Computed values

* Fe5Pt2Ni3 in P2/m, at 4 GPa: DFT (PBE) net magnetic moment μ 1.58 Bohr magnetons per atom
* NiPS₃ in C2/m, +0.5% strain applied along the [100] axis: DFT-LDA net magnetic moment μ 0.00 Bohr magnetons per atom
* MnAl2O4 spinel in Fd-3m: mBJ net magnetic moment μ 0.00 Bohr magnetons per atom
* ordered TaHf₀.₅Ti₀.₅O₄ in Immm: DFT (PBEsol) net magnetic moment μ 0.10 Bohr magnetons per atom
* ZrFe₃K₂F₁₂ in R3̄m: PBE+U net magnetic moment μ 0.22 Bohr magnetons per atom
* CdI2-type VCl₂ in P3̄m1: r2SCAN+rVV10 (remark: not the ground state) net magnetic moment μ 1.00 Bohr magnetons per atom
* L10 NiFe in P4/mmm, +2% biaxial strain in the (001) plane: DFT-LDA net magnetic moment μ 1.59 Bohr magnetons per atom [measured: unstrained Fe0.5Ni0.5 (alloy, Fm-3m): saturation moment per atom = 1.56 μB (single crystal, 300 K, disordered, volume magnetization)]
* Ni₂CoFeB₂ in Fmm2, -2.4% strain applied along the [010] axis: RPBE net magnetic moment μ 0.47 Bohr magnetons per atom
* CrSBr in Pmmn, -0.8% uniaxial strain along [001]: DFT-LDA net magnetic moment μ 1.00 Bohr magnetons per atom [measured: unstrained CrSBr (orthorhombic layered van der Waals, Pmmn): saturation moment per atom = 0.9167 μB (single crystal, in a saturating field, magnetization)]
* VZr₃N in Cmcm, lattice fixed to that of Zr₃AlN: optB88-vdW net magnetic moment μ 0.45 Bohr magnetons per atom
* L10 NiCo: r2SCAN meta-GGA net magnetic moment μ 1.27 Bohr magnetons per atom [measured: Co0.5Ni0.5 (alloy, fcc, Fm-3m): saturation moment per atom = 1.173 μB (298 K)]
* CeLaZn4 in Imm2, +0.75% biaxial strain in the (001) plane: DFT (PBEsol) net magnetic moment μ 0.06 Bohr magnetons per atom
* MnFe2 in Cmmm: DFT-LDA net magnetic moment μ 1.65 Bohr magnetons per atom
* NiPtFe₂ in Pmmm, +2.4% strain applied along the [010] axis: r2SCAN meta-GGA net magnetic moment μ 1.73 Bohr magnetons per atom
* ordered FeS₀.₂₅Te₀.₇₅ in Pmm2, biaxially strained by +1% in the (100) plane: DFT (PBEsol) (remark: doubtful) net magnetic moment μ 0.59 Bohr magnetons per atom
* L10-ordered MnIr, biaxially strained by +1.2% in the (110) plane: DFT (PBE) net magnetic moment μ 0.00 Bohr magnetons per atom